Simulation summary

WSeTe in P63mc, 2D sheet, 3 layers | HSE06 (remark: doubtful) | IP: 5.67 eV
(11-20) Hg2ZnS2Se surface in P3m1, 6.2 Å film | PBE | IP: 5.68 eV
(110) AlInGaPSb2 surface in C2221, 5.7 Å film | PBE0@PBE | IP: 5.11 eV
wurtzite SiGe in P63mc, (10-10) surface, 16.9 Å film, hydrogen-capped | HSE06@PBE | IP: 4.64 eV
(11-20) MgZn2Te3 surface in P3m1, 6.7 Å film | r2SCAN+rVV10 | IP: 5.60 eV
(11-20) CaCuAlSb2 surface in P3m1, 8.8 Å film | PBE | IP: 3.77 eV
WSTe in R3m, 2D sheet, 2 layers | PBE+D3(BJ) (remark: doubtful) | IP: 3.20 eV
α-SnSe in Pnma, 2D sheet, 3 layers | LDA | IP: 4.61 eV [observed: SnSe (orthorhombic (GeS-type, Pnma)): ionisation energy = 4.92 eV ((100) face, XPS secondary cut-off)]
SnPtS4 in C2/m, 2D sheet, 2 layers | HSE06@PBE | IP: 6.71 eV
LiBeAs in P4/nmm, (100) surface, 11.3 Å film | PBE | IP: 4.18 eV
(100) ordered Zr0.5Ti0.5O2 surface in I-4m2, 9.7 Å film | r2SCAN+D3(BJ) | IP: 6.62 eV
epsilon-InSe in P-6m2, sheet, 2 layers | PBE+D3(BJ) | IP: 5.63 eV
(0001) β-Ge3N4 surface, 4.6 Å film | HSE06@PBE | IP: 6.91 eV
(11-20) ordered SnS0.2Se0.8 surface in R-3m, 4.2 Å film | LDA | IP: 4.95 eV
MgZnSSe in R3m, (11-20) surface, 4.0 Å film | r2SCAN | IP: 6.56 eV
(100) Al3As2Bi surface in I-4m2, 8.3 Å film | RPBE | IP: 4.31 eV